compound & symmetry & system & theory & remark & top optical phonon [cm⁻¹] & experimental value \\
\hline
Ga1 K1 Te2 & I4/mcm & - & DFT (PBEsol) & without LO-TO splitting & 223 & - \\
Na2ThBr6 & P-31m & - & HSE06+D3(BJ) & without LO-TO splitting & 192 & - \\
Ge1 O4 Sn1 & Pmmm & uniaxial strain ∥ [100]: +1.5% & rigid-ion Morse (force field) & without LO-TO splitting & 939 & - \\
C5 Ge1 Si4 & Imm2 & - & DFT (PBEsol) & without LO-TO splitting & 878 & - \\
hexagonal Sb$_{2}$Te & P$\bar{3}$m1 & under uniaxial strain of +1.6% in the [1$\bar{1}$00] direction, other dimensions fixed & rVV10 & without LO-TO splitting & 160 & Sb2Te (P-3m1): highest zone-centre phonon 162 cm⁻¹ (film, Raman at room temperature) \\
InCu2Bi & Pmmn & - & SevenNet-0 (machine-learned potential) & without LO-TO splitting & 202 & - \\
A15 Ti$_{3}$Pt & - & +1% (111) biaxial strain & MEAM (force field) & without LO-TO splitting & 368 & - \\
Au1 Hf1 Ni1 Zn1 & F$\bar{4}$3m & - & hybrid DFT (HSE06) & without LO-TO splitting & 153 & - \\
Al4 As2 P1 Sb1 & P$\bar{4}$m2 & - & GFN1-xTB (tight binding) & without LO-TO splitting & 405 & - \\
hcp iridium & P6$_{3}$/mmc & - & PBEsol+SOC & without LO-TO splitting & 203 & - \\
Co1 La2 Mn1 Si6 & Amm2 & -1.5% (001) biaxial strain & MACE-MPA-0 (machine-learned potential) & without LO-TO splitting & 345 & - \\
A15 V$_{3}$Sb & Pm$\bar{3}$n & - & DFT (PBEsol) & without LO-TO splitting & 279 & - \\
MnIn & P4/mmm & - & MACE-MPA-0 (machine-learned potential) & without LO-TO splitting & 178 & - \\
Ga1 In5 N6 & P3m1 & - & DFT (PBEsol) & without LO-TO splitting & 645 & - \\
pyrite-type SiN$_{2}$ & - & uniaxial strain ∥ [110]: +0.5% & r2SCAN+D3(BJ) & without LO-TO splitting & 1028 & - \\
Nb1 O8 P2 Pb1 & C2/m & lattice parameters set to BaNbP$_{2}$O$_{8}$ values & SevenNet-0 (machine-learned potential) & without LO-TO splitting & 1054 & - \\
Al1 Ga2 N4 Y1 & Pmm2 & lattice parameters set to ScGa$_{2}$AlN$_{4}$ values & DFT (r2SCAN) & without LO-TO splitting & 798 & - \\
1T-tantalum(IV) selenide & - & uniaxial strain ∥ [11$\bar{2}$0]: +1.6% & r2SCAN+D3(BJ) & without LO-TO splitting & 266 & - \\
Al1 As4 B1 In2 & Amm2 & (001) plane strained biaxially by +2.25%, remaining dimensions unchanged & MACE-MPA-0+D3(BJ) (machine-learned potential) & without LO-TO splitting & 387 & - \\
Al1 As4 In3 & P3m1 & -0.75% (0001) biaxial strain & DFT (PBEsol) & without LO-TO splitting & 347 & - \\
K1 Rh1 Te2 & P$\bar{3}$m1 & - & DFT (PBEsol) & without LO-TO splitting & 206 & - \\
Ba1 Mn1 Si1 & P4/nmm & - & rVV10 & without LO-TO splitting & 352 & - \\
Fe2 Ge2 La1 & I4/mmm & uniaxial strain ∥ [100]: +1.6% & HSEsol & without LO-TO splitting & 346 & - \\
Ge1 Si6 Sn1 & Pm & applied [100]–[001] shear of +2.25% & CHGNet 0.3.0 (machine-learned potential) & without LO-TO splitting & 376 & - \\
GaAsO$_{4}$ (gallium orthoarsenate) & C222$_{1}$ & - & DFT (r2SCAN) & without LO-TO splitting & 956 & - \\
Fe1 Ni1 Pt2 & P4/mmm & uniaxial strain ∥ [001]: -0.75% & DFT (PBEsol) & without LO-TO splitting & 238 & - \\
Sr5CaAg4Zn2 & C2/m & - & SevenNet-0 (machine-learned potential) & without LO-TO splitting & 129 & - \\
CuAlSe$_{2}$ (copper aluminium diselenide) & P4$_{2}$/m & +0.75% (001) biaxial strain & hybrid DFT (HSE06) & without LO-TO splitting & 440 & - \\
GeS2 & I-42d & +2.4% biaxial strain in the (110) plane & AM05 & without LO-TO splitting & 390 & - \\
Cd5 Ni1 O6 & C2/m & - & DFT (r2SCAN) & without LO-TO splitting & 481 & - \\
KMgCuS2 & P2/c & at 1.5 GPa & PET-OMat-S+D3(BJ) (machine-learned potential) & doubtful; without LO-TO splitting & 424 & - \\
Be1 Hg4 Se5 & I$\bar{4}$ & (001) plane strained biaxially by +2%, remaining dimensions unchanged & DFT (PBEsol) & without LO-TO splitting & 415 & - \\